Simulation summary

Calculations on the (710) surface of Cu9Au5 [C2/m] with r2SCAN yield a surface energy of 1.21 J/m^2.
Calculations on copper in an interstitial position (Cu_i) in bismuth indium oxide Bi3InO6 [R-3, no. 148] with r²SCAN, against HSE06's band edges yield a depth of the donor charge transition level from the CBM of 0.91 eV, an EA − EV of 2.47 eV and a deepest defect energy level (above the VBM or below the CBM, whichever is closer) of 1.28 eV.
Calculations on Cu2ZnSnTe3Se [Cm, no. 8] with r2SCAN yield a bulk elastic modulus of 54 GPa.
With HSE06, we obtain for brannerite-type zinc metavanadate a computed lowest direct bandgap of 3.82 eV. When it is measured, the smallest direct gap is 2.6 eV (powder, diffuse reflectance).